[r2SCAN+rVV10] Y2SnTe [I41/amd]: theoretical density = 5.94 g/cm³, energy relative to competing phases = -7 meV atom⁻¹, cohesive energy Ec = 4.96 eV/atom, total DOS at the Fermi energy = 0.15 per eV per atom
[a fit to the RPA's screening (on r2SCAN's bands)] SrZrO3 [R3m]: screening parameter μ = 1.41 Å⁻¹
[r2SCAN+rVV10] In2Se2S [I41md]: average volume per atom = 32.9 Å^3/atom
[r2SCAN+rVV10] TlBiS2 [R-3m]: K0 = 49 GPa [experiment: bulk modulus 37.6 GPa]